Q: What does HSE06 give for AgInS2O8 (C2/m)?
A: The onset of strong absorption (10 per μm) is 7.367 eV, the reflectance at 589 nm is 5.751 %, the refractive index at 589 nm is 1.631, the extinction coefficient at 589 nm is 0.000, the refractive index at 193 nm is 1.768 and the extinction coefficient at 193 nm is 0.046.

Task: estimate the HSE06 result for ordered In0.6Al0.4P0.6Sb0.4 (Imm2) (keeping the In3Al2As3Sb2 lattice).
Answer: onset of strong absorption (10 per μm) 2.204 eV, reflectance at 589 nm 34.10 %, refractive index at 589 nm 3.767, extinction coefficient at 589 nm 0.372, refractive index at 193 nm 1.229 and extinction coefficient at 193 nm 2.361

Task: estimate the PBEsol result for Mn3WO6 (R-3) (remark: not the ground state).
Answer: onset of strong absorption (10 per μm) 0.943 eV, refractive index at 589 nm 1.788 and refractive index at 193 nm 2.041

Task: estimate the HSE06+D3(BJ) result for HfO3 (Cmcm) ((010) biaxial strain, ε = -0.5%).
Answer: onset of strong absorption (10 per μm) 7.967 eV, reflectance at 589 nm 9.627 %, refractive index at 589 nm 1.900, extinction coefficient at 589 nm 0.000, refractive index at 193 nm 2.182 and extinction coefficient at 193 nm 0.021

Task: estimate the HSE06 result for Cu2ZnGeSe4 (Pmn21).
Answer: onset of strong absorption (10 per μm) 2.079 eV, reflectance at 589 nm 27.90 %, refractive index at 589 nm 3.158, extinction coefficient at 589 nm 0.481, refractive index at 193 nm 2.525 and extinction coefficient at 193 nm 1.586

Q: What does r2SCAN give for ScSnIO6 (P312)?
A: The onset of strong absorption (10 per μm) is 2.279 eV and the reflectance at 589 nm is 24.42 %.

Task: estimate the AM05 result for GeHfO3 (Pm-3m).
Answer: onset of strong absorption (10 per μm) 2.554 eV, reflectance at 589 nm 29.88 %, refractive index at 589 nm 3.386, extinction coefficient at 589 nm 0.279, refractive index at 193 nm 1.395 and extinction coefficient at 193 nm 1.546

Task: estimate the SCAN+rVV10 result for CdHg2Zn3Se6 (Pmm2).
Answer: onset of strong absorption (10 per μm) 2.069 eV, reflectance at 589 nm 29.85 %, refractive index at 589 nm 3.315, extinction coefficient at 589 nm 0.533, refractive index at 193 nm 1.805 and extinction coefficient at 193 nm 1.658

Task: estimate the TPSSh result for SeO3 (P-421c).
Answer: onset of strong absorption (10 per μm) 4.573 eV, reflectance at 589 nm 9.902 %, refractive index at 589 nm 1.918, extinction coefficient at 589 nm 0.000, refractive index at 193 nm 1.584 and extinction coefficient at 193 nm 0.608

Task: estimate the GW (G₀W₀@HSE06) result for GeCl3 (R-3) (under an applied pressure of 4 GPa).
Answer: onset of strong absorption (10 per μm) 6.847 eV and extinction coefficient at 589 nm 0.000

Task: estimate the mTASK result for tetragonal BiOBr (P4/nmm).
Answer: onset of strong absorption (10 per μm) 4.810 eV, reflectance at 589 nm 14.98 %, refractive index at 589 nm 2.263, extinction coefficient at 589 nm 0.000, refractive index at 193 nm 2.950 and extinction coefficient at 193 nm 1.861
In experiments on BiOBr (layered BiOBr, P4/nmm), the refractive index is 2.2 (nanostructure, at 1550 nm, in the basal plane, spectral ellipsometry).

Task: estimate the r2SCAN result for Mg2Pb5S5Se2 (Cm) (keeping the Mg2Cd5S5Se2 lattice).
Answer: onset of strong absorption (10 per μm) 2.225 eV, reflectance at 589 nm 36.57 %, refractive index at 589 nm 4.022, extinction coefficient at 589 nm 0.374, refractive index at 193 nm 1.369 and extinction coefficient at 193 nm 1.726

Task: estimate the DD-RSH-CAM result for Sn3P4 (P-43m) ((111) biaxial strain, ε = -0.8%).
Answer: onset of strong absorption (10 per μm) 2.035 eV, reflectance at 589 nm 39.28 %, refractive index at 589 nm 4.281, extinction coefficient at 589 nm 0.558, refractive index at 193 nm 1.334 and extinction coefficient at 193 nm 2.562

Q: What does mBJ give for ordered Mg0.25Hg0.75Se0.5Te0.5 (Cmm2)?
A: The onset of strong absorption (10 per μm) is 2.056 eV, the reflectance at 589 nm is 30.53 %, the refractive index at 589 nm is 3.371, the refractive index at 193 nm is 2.247 and the extinction coefficient at 193 nm is 1.837.

Q: What does PBE0-1/3 give for MgCd2HgS4 (I-42m)?
A: The onset of strong absorption (10 per μm) is 3.940 eV, the reflectance at 589 nm is 14.20 %, the refractive index at 589 nm is 2.209, the extinction coefficient at 589 nm is 0.000, the refractive index at 193 nm is 2.364 and the extinction coefficient at 193 nm is 0.676.

Task: estimate the rev-vdW-DF2 result for CS2 (Cmce) (under an applied pressure of 0.5 GPa).
Answer: onset of strong absorption (10 per μm) 2.876 eV, reflectance at 589 nm 22.13 %, refractive index at 589 nm 2.776, extinction coefficient at 589 nm 0.000, refractive index at 193 nm 1.660 and extinction coefficient at 193 nm 0.205

Task: estimate the HSE06 result for SrPbHf2O6 (Imm2) ((100) biaxial strain, ε = +1.5%).
Answer: onset of strong absorption (10 per μm) 5.141 eV, reflectance at 589 nm 12.82 %, refractive index at 589 nm 2.116, extinction coefficient at 589 nm 0.000, refractive index at 193 nm 2.926 and extinction coefficient at 193 nm 0.998

Task: estimate the r2SCAN result for MgCd3Se3Te (Pmm2) (on the lattice of MgPb3Se3Te) (remark: doubtful: a control may not isolate what it is meant to, or may not be quite as described).
Answer: onset of strong absorption (10 per μm) 1.951 eV, reflectance at 589 nm 33.16 %, refractive index at 589 nm 3.593, extinction coefficient at 589 nm 0.638, refractive index at 193 nm 1.843 and extinction coefficient at 193 nm 1.396

Q: What does r2SCAN0 give for Pb2Cd6S7Se (P3m1)?
A: The onset of strong absorption (10 per μm) is 3.576 eV, the reflectance at 589 nm is 16.52 %, the refractive index at 589 nm is 2.369, the extinction coefficient at 589 nm is 0.000, the refractive index at 193 nm is 2.515 and the extinction coefficient at 193 nm is 1.433.

Q: What does LAK give for In3GaAl2As5P (Cm)?
A: The onset of strong absorption (10 per μm) is 2.373 eV, the reflectance at 589 nm is 31.70 %, the refractive index at 589 nm is 3.556, the extinction coefficient at 589 nm is 0.264, the refractive index at 193 nm is 1.417 and the extinction coefficient at 193 nm is 2.642.

Q: What does HSE06 give for Sr3SnF2 (Cmcm) (under an applied pressure of 1 GPa)?
A: The onset of strong absorption (10 per μm) is 1.753 eV, the reflectance at 589 nm is 47.58 %, the refractive index at 589 nm is 3.723, the extinction coefficient at 589 nm is 2.471, the refractive index at 193 nm is 0.900 and the extinction coefficient at 193 nm is 1.073.

Task: estimate the HSE06 result for Na3LaAs2 (P-3m1).
Answer: onset of strong absorption (10 per μm) 2.165 eV, reflectance at 589 nm 37.60 %, refractive index at 589 nm 4.148, extinction coefficient at 589 nm 0.298, refractive index at 193 nm 0.988 and extinction coefficient at 193 nm 1.947

Task: estimate the r2SCAN result for PbZrO3 (R-3c).
Answer: onset of strong absorption (10 per μm) 3.680 eV, reflectance at 589 nm 19.25 %, refractive index at 589 nm 2.563, extinction coefficient at 589 nm 0.000, refractive index at 193 nm 2.463 and extinction coefficient at 193 nm 1.814
In the lab, PbZrO3 (Pbam) shows a refractive index of 2.2 (at 589 nm, greatest principal value).

Q: What does MS2 give for ordered LaAl0.5In0.5O3 (R-3)?
A: The onset of strong absorption (10 per μm) is 5.081 eV, the reflectance at 589 nm is 13.86 %, the refractive index at 589 nm is 2.186, the extinction coefficient at 589 nm is 0.000, the refractive index at 193 nm is 2.408 and the extinction coefficient at 193 nm is 1.059.